DFT results

As measured, Mg2GeO4 (Fd-3m) at ambient pressure has a volume of 10.01 Å³/atom (diffraction). According to rigid-ion Morse (force field), orthorhombic Mg2GeO4 (Cmc2_1, orthorhombic) (at 5 GPa) has a volume of 9.4 Å^3/atom.
According to rVV10, monoclinic ZrS3 (P2_1/m, monoclinic) (uniaxial [100] strain of +2%) has a volume of 21.7 Å^3/atom.
According to rSCAN, orthorhombic ScHf2N2 (Immm, orthorhombic) (remark: doubtful: it includes the strain energy of another functional's geometry) has an E_f of -1.68 eV/atom.
At the r2SCAN level, Cu2ScAlSe4 (I-42m) (+1.5% biaxial strain in the (001) plane) (remark: without LO-TO splitting) shows a highest Γ-point phonon frequency of 344 cm-1.